Computed values

tetragonal Ba<sub>2</sub>AgGa<sub>4</sub>Ge<sub>3</sub> [P-4m2, tetragonal], neutral Ga antisite on the Ge site (5-fold site), 30-atom cell
functional: DFT-PBEsol
near-Fermi-level density of states (DOS, window half-width ≈ 0.4 eV): 0.351 states/eV per atom

L21 TaCo<sub>2</sub>Al
functional: DFT-HSE06
near-Fermi-level density of states (DOS, window half-width ≈ 0.4 eV): 0.191 states/eV per atom
electron spin polarization in an energy window around E<sub>F</sub>: 65.85 %
highest spin magnetic moment among all atomic sites: 1.349 Bohr magnetons
measured: ordered moment = 0.75 μB (for Co)

hexagonal Sc<sub>2</sub>AsSb [P6<sub>3</sub>/mmc, hexagonal]
functional: BEEF-vdW
remark: doubtful
near-Fermi-level density of states (DOS, window half-width ≈ 0.4 eV): 0.261 states/eV per atom

cubic MoZn<sub>6</sub> [Fm-3m, cubic], Au atom occupying a Zn lattice site, 1 in 24
functional: DFT-HSE06
near-Fermi-level density of states (DOS, window half-width ≈ 0.4 eV): 0.398 states/eV per atom

Mg10NiRh11P2 [Cm]
functional: DFT-r2SCAN
near-Fermi-level density of states (DOS, window half-width ≈ 0.4 eV): 0.315 states/eV per atom

rhombohedral W<sub>2</sub>Co<sub>3</sub>Ni<sub>3</sub> [R32, rhombohedral]
functional: TASK
near-Fermi-level density of states (DOS, window half-width ≈ 0.4 eV): 0.772 states/eV per atom

tetragonal LaCoGa<sub>6</sub> [P4/mmm, tetragonal], neutral Ga-site vacancy (next to 2 Co and 3 Ga), 32-atom cell
functional: r2SCAN+rVV10
near-Fermi-level density of states (DOS, window half-width ≈ 0.4 eV): 0.445 states/eV per atom

hexagonal Ti<sub>4</sub>CuGaN<sub>2</sub> [P-6m2, hexagonal], Co atom occupying a Cu lattice site, 1 in 4
functional: GAM
near-Fermi-level density of states (DOS, window half-width ≈ 0.4 eV): 0.612 states/eV per atom

MnAl2 [Cmcm], Zn substituting for Al (next to 6 Al and 6 Mn), 1 in 24
functional: DFT-PBEsol
remark: not the ground state
near-Fermi-level density of states (DOS, window half-width ≈ 0.4 eV): 0.541 states/eV per atom
electron spin polarization in an energy window around E<sub>F</sub>: -31.39 %
total magnetic moment per cell: 20.61 Bohr magnetons
highest spin magnetic moment among all atomic sites: 1.957 Bohr magnetons

tetragonal Ta<sub>4</sub>CuGa [P4/mcc, tetragonal], Ti atom occupying a Ta lattice site, 1 in 16
functional: DFT-r2SCAN
near-Fermi-level density of states (DOS, window half-width ≈ 0.4 eV): 0.692 states/eV per atom

InAg6Al [P4/mmm]
functional: rVV10
near-Fermi-level density of states (DOS, window half-width ≈ 0.4 eV): 0.314 states/eV per atom

1T-NbS2 [P-3m1], Si substituting for S, 12.5% Si
functional: optB88-vdW
near-Fermi-level density of states (DOS, window half-width ≈ 0.4 eV): 0.512 states/eV per atom

hexagonal ScRuGa [P-62m, hexagonal], neutral Sc antisite on the Ru site, 27-atom cell
functional: rev-vdW-DF2
near-Fermi-level density of states (DOS, window half-width ≈ 0.4 eV): 0.602 states/eV per atom

beta-MoGe<sub>2</sub>, Re atom occupying a Ge lattice site, 1 in 18
functional: DFT (LDA)
near-Fermi-level density of states (DOS, window half-width ≈ 0.4 eV): 0.408 states/eV per atom

Nb3GaC2 [P63/mmc], Zr substituting for Nb (3-fold site), 1 in 24
functional: optB88-vdW
near-Fermi-level density of states (DOS, window half-width ≈ 0.4 eV): 0.332 states/eV per atom

tetragonal NbMo<sub>11</sub>Al<sub>4</sub> [I-42m, tetragonal], neutral Nb antisite on the Mo site (site 3 of 3), 32-atom cell
functional: HSE12s
remark: doubtful: the average over energy may be far from the value at the Fermi level itself, and can even change the other way
near-Fermi-level density of states (DOS, window half-width ≈ 0.4 eV): 0.310 states/eV per atom